Simulation summary

MACE-MPA-0 (machine-learned potential) predicts that the (100) face of RbO (#71) (12.5 Å thick layer) has a surface energy γ of 0.37 J/m^2. GGA-PBE gives the (110) surface of WMn2Sn (Fm-3m) (4.3 Å film) (remark: doubtful) an electronic DOS in a window of about ±0.2 eV centered on the Fermi energy of 1.786 states/eV per atom. GGA-PBE gives HfZrTi₂O₈ (#6) (remark: doubtful: it includes the strain energy of another functional's geometry) an energy relative to the composition-weighted average of HfTiO₄ and ZrTiO₄ in their P21/m forms of -0.114 meV atom⁻¹. r2SCAN+rVV10 predicts that the (010) surface of Sc2GeHfO7 (Cm) (8.8 Å film) (remark: doubtful: it includes the strain energy of another functional's geometry) has a surface energy γ of 1.44 J/m^2. GGA-PBEsol gives a neutral nitrogen monovacancy (V_N) (next to 1 Si) in Zr₃Si₃N₈ (#146) (supercell of 28 atoms) a total spin magnetic moment of the cell of 1 μ_B and a largest atomic spin magnetic moment of 0.188 μ_B. PBE0@PBE predicts that SrZnPF (P4/nmm) has a theoretical VBM–CBM gap of 2.41 eV. GGA-PBEsol predicts that a sheet of Sb2SSeTe (remark: doubtful) has a conduction band minimum below the vacuum level of 4.97 eV. HSE06+D3(BJ) gives the (112̄0) face of SrCaO₂ (#187) (6.8 Å thick layer) a theoretical minimum direct band gap of 1.821 eV. optB88-vdW gives a neutral Ta-on-Mo antisite in TaMoS4 (P-6m2) (24-atom cell, from the pure elements) (remark: doubtful: it includes the strain energy of another functional's geometry) a ΔEf of -0.49 eV. In the lab, bulk GeO2 (rutile, P42/mnm) shows a band gap of 4.68 eV (10 K, optical absorption). GGA-PBEsol gives the (001) face of α-cristobalite GeO₂ (#92) (5.4 Å thick layer) a theoretical minimum direct band gap of 2.198 eV. LDA predicts that the (112̄0) face of InGaPAs (#160) (8.3 Å thick layer) has a conduction band minimum below the vacuum level of 4.12 eV. optB86b-vdW predicts that gallium substituting for germanium (Ga_Ge) (next to 1 C) in Ge₃Si₂C (#8) (1 in every 18 substituted) has an electronic DOS in a window of about ±0.4 eV centered on the Fermi energy of 0.104 states/eV per atom.